Simulation summary

formula; space group; case; method; remark; ΔEf [eV per atom]; observed
Sr2TiPd3As4; P-4m2; -; DFT (r2SCAN); -; -0.93; -
TiIrO4; I4_1md; -; DFT (PBEsol); -; -1.93; -
BaLaMg5Si3; Imm2; -; MACE-MPA-0 (machine-learned potential); -; -0.31; -
Ba2IrCuS4O2; C2/m; -; N12; doubtful: it includes the strain energy of another functional's geometry; -0.99; -
Co4Ni; Immm; -; DFT (PBEsol); -; 0.01; -
Sc3AlTe6; R-3; -; SevenNet-l3i5 (machine-learned potential); -; -1.02; -
Y2Hf4C3N3; P2/m; -; SevenNet-l3i5 (machine-learned potential); -; -1.32; -
Rb3Tl3Cl2Br4; Cm; -; DFT (PBEsol); -; -1.41; -
Zn2In2S5; R3m; -; PBEsol+D3; doubtful: it includes the strain energy of another functional's geometry; -0.68; -
fluorite-type radium fluoride; -; -; DFT (PBEsol); -; -3.78; -
Ca5Pd2; C2/c; -; DFT (LDA); doubtful: it includes the strain energy of another functional's geometry; -0.48; -
Be2HgZnS4; Cm; -; DFT (r2SCAN); -; -0.82; -
Na2SeS; P63mc; -; DFT (LDA); -; -0.93; -
ZrMoSi; Pnma; -; hybrid DFT (HSE06); doubtful: it includes the strain energy of another functional's geometry; -0.81; -
Ti6AlAs2; P-62m; -; DFT (r2SCAN); -; -0.72; -
KRbSn2S2O; C2/m; -; DFT (LDA); doubtful: it includes the strain energy of another functional's geometry; -1.07; -
orthorhombic iron(II) disulfide; -; -; DFT (PBEsol); -; -0.73; formation enthalpy -169.4 kJ/mol (marcasite, 298 K)
La4Fe4Si5Ge3; Cm; -; SevenNet-0 (machine-learned potential); -; -0.67; -
TeO2 (tellurium dioxide); Ima2; -; DFT (r2SCAN); -; -1.02; TeO2 (P41212): formation enthalpy -322.7 kJ/mol
Sc2Sb2Se3Te3; Cm; two-dimensional structure, 1L; vdW-DF3-opt1; doubtful: it includes the strain energy of another functional's geometry; -0.69; -
YBiO4; I4_1/amd; -; MACE-MPA-0 (machine-learned potential); -; -2.00; -
Ta3Mo; P2_1/m; -; DFT (LDA); doubtful: it includes the strain energy of another functional's geometry; -0.09; -
NbPdSi; Pnma; -; r²SCAN+rVV10; doubtful: it includes the strain energy of another functional's geometry; -0.73; -
Pt8Ag; P-31m; -; SevenNet-l3i5 (machine-learned potential); -; 0.01; -